CoCl2 in Fm-3m, no. 225 by HSE06 -> computed minimum direct band gap 3.55 eV; vs observed: CoCl2 (R-3m): optical gap 3.35 eV (single crystal, charge-transfer absorption edge)